First-principles data

Crystal & Symmetry & Case & Functional & Remark & Result & measured \\
\hline
chalcopyrite zinc silicon diphosphide & I-42d, No. 122 & - & PBEsol & - & electron effective mass 0.34 electron masses & electron mass 0.11 m_e \\
hcp Pt & P63/mmc & - & r2SCAN & - & volume 15.5 Å³ per atom & Pt (Fm-3m): volume 15.09 Å³/atom (diffraction) \\
B3 aluminum monophosphide & - & - & GFN1-xTB (tight binding) & without LO-TO splitting & highest zone-center phonon 369 cm⁻¹ & zone-centre TO phonon 54.5 meV (zincblende) \\
Ce₂SnPbO₆ & R3, No. 146 & +3% biaxial strain in the (0001) plane & HSE06 & - & calculated band gap 2.66 eV & - \\
15R-zinc monosulfide & - & -1.2% uniaxial strain along [11-20] & mBJ & - & hole mass (harmonic mean over directions) 0.672 m_e & unstrained ZnS (phase not stated): hole mass 0.58 m_e (300 K, zincblende and wurtzite not distinguished) \\
CdZnSe2 & P3m1 & on the lattice of CdZnS2 & HSE06@PBE & - & calculated smallest direct gap 1.910 eV & unstrained CdZnSe2 (alloy, F-43m): band gap 2.1 eV (experimental value quoted from Adachi's 2009 compilation) \\
Pb₃STe₂ & I4/mmm, No. 139 & +1.2% uniaxial strain along [001] & PBE & - & energy relative to the unstrained cell 1.456 meV/atom; uniaxial stress, positive in tension 1.140 GPa & - \\
Tm₂Os₃Co₁₀ & P4/mbm, No. 127 & - & PBE & - & volume 14.0 Å³ per atom & - \\
BaSr2Ru3O9 & P4/mmm & - & PBE & - & density of states within about 0.4 eV of the Fermi level 0.537 states/eV per atom; spin polarisation near the Fermi level -4.17 %; largest spin moment on one atom 1.042 μB & - \\
GdV₂Ge₂ & I4/mmm, No. 139 & - & PBE & - & volume 17.8 Å³ per atom & - \\
ordered Si₀.₅Ge₀.₂₅Sn₀.₂₅ & P-4m2, No. 115 & +2% biaxial strain in the (001) plane & revPBE & - & calculated band gap 0.00 eV & - \\
MgCo₃O₄ & P3m1, No. 156 & - & MACE-MPA-0 (machine-learned potential) & not the ground state; without LO-TO splitting & highest zone-center phonon 492 cm⁻¹ & - \\
LaPb2 & P6/mmm & - & r2SCAN & - & calculated band gap 0.00 eV & - \\
NaLiY2S4 & P1 & P1 order & r2SCAN & - & formation energy -2.12 eV per atom & - \\
ScLuAl₂O₆ & I-42m, No. 121 & - & PBE & - & calculated smallest direct gap 3.009 eV & - \\
ordered InP₀.₅As₀.₅ & P3m1, No. 156 & - & PBEsol & - & formation energy -0.19 eV per atom & - \\